HISS gives As2 Ba1 P1 (space group C2/m) a m_e* of 0.42 m₀.
r²SCAN predicts that In2 O1 Si1 (space group R-3m) has a lowest zone-center optical phonon frequency (negative if imaginary) of 43.55 1/cm.
MACE-MPA-0 (machine-learned potential) predicts that AgCu4Al3 (space group P3m1) has a Voigt–Reuss–Hill shear modulus of 32.88 GPa, an aggregate Young's modulus Y (VRH) of 89.24 GPa, an elastic stiffness constant C11 of 151.0 GPa, an elastic stiffness constant C12 of 86.63 GPa, an elastic stiffness constant C13 of 74.64 GPa and an elastic stiffness constant C33 of 164.0 GPa.
GGA-PBEsol gives Au1 Ga3 Sc3 Si2 (space group P-62m) a bulk elastic modulus of 102 GPa.
HSE06 predicts that Ga1 Hf1 In1 N4 Zn1 (space group Pm) has a Debye temperature derived from elastic moduli of 403.9 K.
rVV10 predicts that berndtite (SnS2) (space group P-3m1) has a V/N of 23.6 Å3/atom.
HSEsol predicts that Hf3 N3 Ta1 (space group R3m) (lattice parameters set to Hf3ZrN3 values) has a calculated band gap of 0.00 eV.
Experiment gives Ca1 N2 Zn2 (P-3m1) a band gap of 1.98 eV (trigonal, isostructural to CaMg2N2, ceramic, 10 K, photoluminescence). GLLB-SC gives Ca1 N2 Zn2 (space group P-3m1) a calculated minimum vertical band gap of 1.672 eV.
HSE06 predicts that Co1 Cu2 Ir1 Ni4 (space group I4/mmm) has a calculated band gap of 0.00 eV.
SG4 gives As2 Cd2 P1 Sb1 Si2 (space group C2) a formation energy of -0.03 eV per atom.
r²SCAN gives Cd1 In2 O6 Zn2 (space group R3m) (5 GPa) a calculated band gap of 0.90 eV.
r²SCAN predicts that Ba3 S6 Ti2 (space group I4/mmm) ((001) in-plane biaxial strain of +1%, no out-of-plane cell relaxation) (remark: doubtful) has an energy difference ΔE with respect to the unstrained lattice of 2.335 meV atom⁻¹ and a ⟨σ_∥⟩ (tension positive) of 1.410 GPa.